- WMo2S6 in Cmcm: r2SCAN+rVV10 volume 18.1 Å³/atom
- double perovskite Ba2MgO6W: r²SCAN volume 13.3 Å³/atom [observed: volume 13.32 Å³/atom (diffraction)]
- cubic inverse perovskite Ca3OSi: r2SCAN+rVV10 volume 20.5 Å³/atom [observed: Ca3OSi (Pnma): volume 20.98 Å³/atom (diffraction)]
- BiGeHf3V in No. 129: r2SCAN+rVV10 volume 20.8 Å³/atom
- H2NaO4V in No. 62: r²SCAN volume 12.4 Å³/atom
- Zr2Ir2Zn in Immm: r²SCAN volume 17.9 Å³/atom
- O6ReV in No. 5: r2SCAN+rVV10 volume 12.3 Å³/atom
- KNbO2 in P63/mmc: r²SCAN volume 12.6 Å³/atom
- Mg2Y in No. 129: r²SCAN volume 26.2 Å³/atom [observed: Mg2Y (P63/mmc): volume 25.47 Å³/atom (diffraction)]
- AsClF4 in No. 44: r2SCAN+rVV10 volume 18.1 Å³/atom
- GaHfSb in No. 129: r²SCAN volume 21.2 Å³/atom
- AlRbSi in No. 129: GGA-PBE volume 28.6 Å³/atom
- LaPt3B in P4mm: r²SCAN volume 16.8 Å³/atom
- Br2F6Na3Ta in No. 2: r2SCAN+rVV10 volume 18.6 Å³/atom
- BaGe2Ru2 in No. 139: GGA-PBE volume 21.5 Å³/atom
- Nb2O10Ra5 in No. 5: r²SCAN volume 17.8 Å³/atom
- BaF4Sn in No. 129: r2SCAN+rVV10 volume 16.7 Å³/atom
- Ba4Ca2Al9 in R-3m: r²SCAN volume 27.3 Å³/atom
- KBa2VO5 in I4/mcm: r²SCAN volume 17.6 Å³/atom
- F6Li2Pb in No. 162: r2SCAN+rVV10 volume 12.3 Å³/atom
- Sn3Ti5 in No. 193: r²SCAN volume 19.0 Å³/atom [observed: volume 19.13 Å³/atom (diffraction)]
- BiCuTe2 in P63mc: r2SCAN+rVV10 volume 29.1 Å³/atom
- Na2SrCaAs2 in P4/nmm: r2SCAN+rVV10 volume 25.7 Å³/atom
- CaPt in No. 221, spin polarisation off: r2SCAN+rVV10 volume 20.4 Å³/atom